First-principles data

HSE06 predicts that Pt2AuLi3 (P4/mmm) (at 3 GPa) has a calculated bandgap of 0.00 eV.
PBEsol gives KVBrCl₅ (Imm2) a calculated bandgap of 0.28 eV.
As measured, Bi2Te3 (rhombohedral tetradymite, R-3m) has a band gap of 0.13 eV (earlier experiments). HSE06+D3(BJ) gives the bismuth telluride Bi₂Te₃ (Cm) a calculated bandgap of 0.72 eV.
HSE06 predicts that Ru2Rh4In5Ga (I4mm) (+1% uniaxial strain along [110]) has a calculated bandgap of 0.00 eV.
HSE06 gives the lithium silver selenide LiAgSe (F4̄3m) a calculated bandgap of 0.53 eV.
HISS gives the tantalum aluminum silicide TaAlSi (P3₂12) a calculated bandgap of 0.00 eV.
HSE06 predicts that the silver vanadium telluride Ag₃VTe₄ (P4̄3m) (under biaxial strain of +2% in the (110) plane, other dimensions fixed) has a calculated bandgap of 1.32 eV.
GFN1-xTB (tight binding) predicts that W3MoS2Se6 (Pmm2) (remark: doubtful: it relaxed to a cell whose proportions differ from the given one's by over 8%) has a calculated bandgap of 1.18 eV.
Experimentally, unstrained Mg3N2 (Ia-3) has a band gap of 2.8 eV. r2SCAN gives Mg3N2 (P63/mmc) (+2% biaxial strain in the (0001) plane) a calculated bandgap of 1.86 eV.
r2SCAN gives BaZn2PtAu (I4mm) a calculated bandgap of 0.00 eV.
In experiments on Au3Cu (ordered L1_2, Pm-3m), the band gap is 0 eV (metallic, no gap). HSE06 predicts that Au3Cu (Cmmm) has a calculated bandgap of 0.00 eV.
GLLB-SC gives Mo2WSe6 (Cm) (at 1 GPa) a calculated bandgap of 1.40 eV.
r2SCAN predicts that ordered Cd₀.₂Zn₀.₈Se₀.₈Te₀.₂ (R3m) (under 2 GPa) has a calculated bandgap of 0.28 eV.
LDA (VWN) gives intermetallic PdAuAgGa (I4̄m2) a calculated bandgap of 0.00 eV.
When GaSe (P63/mmc) is measured, the band gap is 2.0 eV. DD-RSH-CAM gives beta-GaSe (P63/mmc) a calculated bandgap of 2.33 eV.
HSE06 predicts that intermetallic HfIrCu (Cmcm) (-0.8% (010) biaxial strain) has a calculated bandgap of 0.00 eV.
DD-PBE0 gives FrRb2TaO4 (I-42m) (+1% biaxial strain in the (001) plane) a calculated bandgap of 6.58 eV.
DD-RSH-CAM predicts that intermetallic MgZrIrGa (F4̄3m) has a calculated bandgap of 1.15 eV.
HSE06+D3(BJ) gives InSiTe₃ (R3̄) a calculated bandgap of 1.21 eV.
DD-PBE0 gives InAsO₃ (R3m) a calculated bandgap of 5.12 eV.
r2SCAN predicts that CsBaCO₃F (P6̄m2) has a calculated bandgap of 4.76 eV.
GW (G0W0@HSE06) predicts that KAgB2O4 (Cm) has a calculated bandgap of 6.17 eV.
In experiments on unstrained HfO2 (monoclinic, P21/c), the band gap is 5.7 eV. evGW0@r2SCAN predicts that o-HfO₂ (Pca2₁) (uniaxial strain ε = -1.5% along [001]) has a calculated bandgap of 6.42 eV.
optPBE-vdW predicts that ordered CuBS₀.₅Se₁.₅ (C2) has a calculated bandgap of 1.54 eV.